Within BEEF-vdW, indium gallium bismuth sulfide (InGaBi2S2) in Cm is found to have a calculated smallest direct gap of 0.500 eV.
Within r²SCAN, WNi2 intermetallic in Immm is found to have a phonon-limited resistivity at 300 K of 15.2 μΩ cm.
Within TM, SrGaB2S6 in R-3 is found to have a density of states within about 0.4 eV of the Fermi level of 0.651 states/eV per atom.
cotunnite-type CaH2 in Pnma was studied in PET-OMAD-S (machine-learned potential), where its bulk modulus equals 48 GPa.
infinite-layer SrCuO2 ((001) in-plane biaxial strain of -0.8%) was studied in r²SCAN (remark: without LO-TO splitting), where its highest zone-center phonon equals 545 cm⁻¹. Experimentally, unstrained SrCuO2 (Cmcm) has a highest zone-centre phonon of 580 cm⁻¹ (single crystal, polarized far-infrared reflectivity fit).
Within AK13, CdHgSSe in P3m1 (remark: doubtful) is found to have a mean electronic relative permittivity of 6.979 and a long-wavelength refractive index (mean over directions) of 2.642.
Within HISS, Hf2RhZn intermetallic in P4/mmm is found to have a calculated band gap of 0.00 eV.
Within r²SCAN, CsPSSe2 in Immm is found to have a formation energy of -0.74 eV per atom.
Mg2GaSn intermetallic in I4/mmm (same cell size and shape as Mg2AlSn) was studied in PBEsol, where its phonon-limited resistivity at 300 K equals 9.0 μΩ cm.
Hf4PtAg intermetallic in P4/mmm was studied in PBEsol (remark: without LO-TO splitting), where its highest zone-center phonon equals 173 cm⁻¹.
Within r2SCAN+D3(BJ), SnSiC in Imm2 is found to have a volume of 17.0 Å³ per atom.
platinum germanide (Pt5Ge) in P-1 was studied in r²SCAN, where its lattice constant a equals 4.093 Å, its lattice constant b equals 4.885 Å, its lattice constant c equals 5.584 Å, its density equals 18.89 g/cm³, its mean distance to the nearest neighbour equals 2.563 Å and its mean distance from Ge to its 12 nearest neighbours equals 2.778 Å.